Calculated properties

| Formula | Symmetry | Case | Theory | Remark | Result | experiment |
|---|---|---|---|---|---|---|
| trigonal MoMnP2 (molybdenum manganese phosphide) | P-3m1 | - | DFT (LDA) | - | total magnetic moment per atom 0.36 μB per atom | - |
| orthorhombic intermetallic Co2InNi | Cmmm | - | DFT-PBEsol | - | near-Fermi-level density of states (DOS, window half-width ≈ 0.2 eV) 1.565 states/eV per atom; mean Fermi velocity ⟨v_F⟩ 1.863 10⁵ m/s; DOS spin polarization near E_F -75.08 %; largest on-site spin moment 1.169 μB | - |
| fcc palladium | - | - | SevenNet-l3i5 (machine-learned potential) | - | B_0 166 GPa | bulk modulus 195.4 GPa (0 K, low-temperature limit) |
| monoclinic Ni4GeSi3 | P21/m | - | DFT-PBE | - | mean atomic volume 12.6 Å3/atom | - |
| LaFeO2S | P4/mmm | - | DFT-PBE | - | theoretical density 5.955 g/cc; average nearest-neighbor distance 2.220 Å; cell length a 4.016 Å; lattice constant c 4.474 Å; mean bond length between the Fe site and its 4 nearest neighbours 2.008 Å | - |
| YNi2P2 | I4/mmm | - | DFT-PBEsol | - | lowest optical-branch frequency at the BZ center (negative for an imaginary mode) 144.0 cm^-1 | - |
| hexagonal intermetallic MoRu2Co | P-6m2 | - | MACE-MPA-0 (machine-learned potential) | - | enthalpy of formation 0.11 eV atom⁻¹ | - |
| SnGeSb4Te8 | - | sheet | DFT (LDA) | - | hole effective mass m_h* harmonically averaged over directions 0.345 m_e | - |
| tetragonal Nd2NiO4 (neodymium nickel oxide) | I4/mmm | - | DFT-PBE | not the ground state | cell length a 3.788 Å; lattice constant c 12.46 Å; theoretical density 7.640 g/cc; average nearest-neighbor distance 2.100 Å | a = 3.81, c = 12.31 Å (K2MgF4 type) |
| orthorhombic HfNbTi2Si4 (hafnium niobium titanium silicide) | Pmmm | +1.6% biaxial strain in the (100) plane, other dimensions held | DFT-PBEsol | - | near-Fermi-level density of states (DOS, window half-width ≈ 0.2 eV) 0.586 states/eV per atom; ΔE vs. the undeformed cell 7.187 meV/atom; mean biaxial stress (tension positive) 4.835 GPa | - |
| hexagonal La3AgGeS7 | P63 | +2% biaxial strain in the (0001) plane | DFT (r2SCAN) | - | cell length a 10.70 Å; lattice constant c 5.782 Å; theoretical density 4.761 g/cc; average nearest-neighbor distance 2.482 Å; minimum first-shell distance around Ag 2.465 Å; maximum first-shell Ag–neighbour separation r_max 2.465 Å | unstrained La3AgGeS7 (hexagonal, P63): a = 10.36 Å, density 4.966 g/cm³ (calculated from X-ray cell) |
| wurtzite indium monoarsenide | - | - | DFT (LDA) | doubtful | Hill shear modulus 26.20 GPa; aggregate Young's modulus Y (VRH) 68.72 GPa; elastic constant C11 97.71 GPa; elastic constant C12 49.19 GPa; elastic constant C13 33.66 GPa; elastic constant C33 118.7 GPa | InAs (F-43m): shear modulus 29.5 GPa (isotropic average of measured elastic constants), Young's modulus 74 GPa |
| tetragonal TiNbN2 (titanium niobium nitride) | P4/mmm | +0.8% biaxial strain in the (110) plane | rSCAN | - | calculated energy band gap 0.00 eV | - |
| tetragonal LiBiZr2O6 (lithium bismuth zirconium oxide) | P4/mmm | - | PET-OMAD-S (machine-learned potential) | - | mean atomic volume 13.6 Å3/atom | - |
| cubic GeSiO4 | F-43m | - | DFT-PBE | without LO-TO splitting | highest-frequency Γ mode without LO–TO splitting 1125 cm^-1 | - |
| TiSn3S4Se4 | P3m1 | -2% uniaxial strain along [0001] | PBE+D3(BJ) | - | mean atomic volume 22.7 Å3/atom | - |
| rhombohedral ScSbO3 | R3m | - | MACE-MPA-0 (machine-learned potential) | - | B_0 84 GPa | - |
| rhombohedral Cd2AsF | R-3m | at 10 GPa | DFT (LDA) | - | near-Fermi-level density of states (DOS, window half-width ≈ 0.2 eV) 0.069 states/eV per atom | - |
| NbWS4 | Cm | +1.2% biaxial strain in the (100) plane | PBE+D3(BJ) | - | near-Fermi-level density of states (DOS, window half-width ≈ 0.2 eV) 0.440 states/eV per atom; ΔE vs. the undeformed cell 3.849 meV/atom; mean biaxial stress (tension positive) 3.075 GPa | - |
| tetragonal BaLaGaO4 (barium lanthanum gallium oxide) | I4mm | - | DFT (r2SCAN) | - | effective mass of electrons 0.62 m_e | - |
| monoclinic Zn3S2Se | Cc | - | PET-OMAD-S (machine-learned potential) | - | enthalpy of formation -0.77 eV atom⁻¹ | - |
| orthorhombic intermetallic Pd2InAl3 | Fmm2 | +2% biaxial strain in the (100) plane | DFT-PBEsol | - | near-Fermi-level density of states (DOS, window half-width ≈ 0.2 eV) 0.404 states/eV per atom; mean biaxial stress (tension positive) 3.618 GPa | - |
| tetragonal Sn3Zn3As4 (tin zinc arsenide) | P-42m | at 0.5 GPa | DFT-PBE | - | change in cell volume -1.036 % | - |
| monoclinic Sr4ScNbSe8 (strontium scandium niobium selenide) | C2/m | - | DFT-PBE | - | mean atomic volume 29.3 Å3/atom | - |